{"compound": "SrHBr", "space_group": "P4/nmm", "method": "GLLB-SC", "hole mass (harmonic mean over directions) [m_e]": 0.915}
{"compound": "Tl₃As₅O₉", "space_group": "No. 157", "method": "GLLB-SC", "theoretical smallest direct gap [eV]": 4.911}
{"compound": "bcc K", "system": "(111) surface, 7.6 Å thin film", "experiment": "K (Im-3m): mean surface energy = 0.12 J/m²", "method": "revPBE", "surface energy [J/m2]": 0.25}
{"compound": "CoCd₃SeS₃", "space_group": "No. 38", "method": "PET-OMat-S (machine-learned potential)", "bulk modulus [GPa]": 52}
{"compound": "tetragonal Fe₂BaAs₂", "system": "(101) surface, 11.4 Å thin film", "experiment": "Fe2BaAs2 (122-type iron arsenide, I4/mmm): work function = 1.8 eV ((001) face, photoemission spectroscopy)", "method": "DFT-LDA", "remark": "doubtful", "work function [eV]": 4.39}
{"compound": "W₆Ta", "space_group": "No. 12", "system": "(001) surface, 14.0 Å thin film", "method": "GGA-PBEsol", "surface energy [J/m2]": 4.10}
{"compound": "Ni₃S₂", "space_group": "No. 155", "system": "(0001) surface, 9.5 Å thin film", "method": "RPBE", "work function [eV]": 5.14}
{"compound": "CoVSi", "space_group": "No. 62", "system": "(010) surface, 5.3 Å thin film", "method": "GGA-PBEsol", "density of states within about 0.2 eV of the Fermi level [states/eV per atom]": 1.441}
{"compound": "Bi₃MgLi₄", "space_group": "No. 139", "method": "r²SCAN", "energy of formation [eV/atom]": -0.36}
{"compound": "SnSi₂Ge₃", "space_group": "No. 119", "method": "PET-OMat-S (machine-learned potential)", "volume [Å³/atom]": 24.4}
{"compound": "alpha-ZrNBr", "system": "V_Br× center, 24 atoms per supercell, pure elements as reference", "method": "DFT-LDA", "remark": "doubtful: it includes the strain energy of another functional's geometry", "defect formation energy [eV]": 4.09}
{"compound": "AuPt₃", "space_group": "No. 221", "system": "(111) surface, 9.3 Å thin film", "method": "GGA-PBE", "remark": "doubtful", "density of states within about 0.2 eV of the Fermi level [states/eV per atom]": 1.098}
{"compound": "KCoNiIn9", "space_group": "P-6m2", "method": "GGA-PBE", "volume [Å³/atom]": 24.7}
{"compound": "PbSrCl₄", "space_group": "No. 166", "system": "(112̄0) surface, 5.0 Å thin film", "method": "GGA-PBE", "ionization energy [eV]": 6.99}
{"compound": "NiPdGeSi", "space_group": "No. 26", "system": "(010) surface, 5.9 Å thin film", "method": "DFT-LDA", "work function [eV]": 4.56}
{"compound": "antifluorite Li₂Te", "method": "vdW-DF-cx", "theoretical smallest direct gap [eV]": 3.207}
{"compound": "NbAlLu₄O₁₀", "space_group": "No. 9", "system": "V_O× center (site 5 of 10), 32 atoms per supercell, pure elements as reference", "method": "r²SCAN", "defect formation energy [eV]": 6.56}
{"compound": "tungstenite (WS₂)", "space_group": "No. 194", "system": "vanadium on the tungsten site, +4.5% (0001) epitaxial strain, dopant fraction 1/8", "method": "PBE+D3(BJ)", "substitution energy [eV]": -0.23}
{"compound": "ZrHf₃Se₅Te₃", "space_group": "No. 6", "system": "Zr_Hf× center (site 3 of 3), 24-atom simulation cell", "method": "r2SCAN+rVV10", "theoretical gap between filled and empty levels [eV]": 0.000}
{"compound": "W₂TaN₃", "space_group": "No. 187", "system": "O_N center (site 3 of 4), x_O = 5.56%", "method": "GGA-PBEsol", "lattice constant a [Å]": 2.880, "lattice constant c [Å]": 17.34, "mean distance from the doped site to its 6 nearest neighbours [Å]": 2.327, "change in volume per atom [%]": 0.882}
{"compound": "Ba₂SeS₃", "space_group": "No. 1", "method": "GGA-PBE", "volume [Å³/atom]": 31.0}
{"compound": "theta-TaN", "space_group": "P-6m2", "method": "optB88-vdW", "density of states within about 0.4 eV of the Fermi level [states/eV per atom]": 0.049}
{"compound": "Ta₂AgNa₃Sb₂O₁₂", "space_group": "No. 146", "method": "GGA-PBEsol", "remark": "doubtful: it includes the strain energy of another functional's geometry", "energy of formation [eV/atom]": -2.05}
{"compound": "Ti₃C₂F", "space_group": "No. 115", "method": "GGA-PBEsol", "elastic constant C33 [GPa]": 236.2, "elastic constant C44 [GPa]": 65.73}
{"compound": "AlCuTi₂", "space_group": "No. 47", "method": "GGA-PBE", "density of states within about 0.4 eV of the Fermi level [states/eV per atom]": 0.995}
{"compound": "GaInN2", "space_group": "R-3m", "system": "(11-20) surface, 9.5 Å film", "method": "PBE+D3", "remark": "doubtful: it includes the strain energy of another functional's geometry", "surface energy [J/m2]": 1.80}
{"compound": "SnHfO₄", "space_group": "No. 65", "system": "(010) surface, 6.8 Å thin film", "method": "DFT-LDA", "electron affinity [eV]": 5.30}
{"compound": "GeBiSbTe₄", "space_group": "No. 160", "system": "2D sheet, layer count 1", "method": "rev-vdW-DF2", "remark": "doubtful", "ionization energy [eV]": 5.37}
{"compound": "GeP₃", "space_group": "No. 166", "system": "(101̄1) surface, 15.4 Å thin film", "method": "GGA-PBE", "remark": "doubtful: it includes the strain energy of another functional's geometry", "surface energy [J/m2]": 0.52}
{"compound": "C15 Cr₂Nb", "space_group": "No. 227", "method": "SCAN", "remark": "doubtful", "density of states within about 0.4 eV of the Fermi level [states/eV per atom]": 0.934}
{"compound": "NaCuZn2H6", "space_group": "Fm-3m", "method": "GGA-PBE", "volume [Å³/atom]": 9.3}
{"compound": "Al₂PAs", "space_group": "No. 160", "system": "(112̄0) surface, 5.9 Å thin film", "method": "HSE06@PBE", "ionization energy [eV]": 5.87}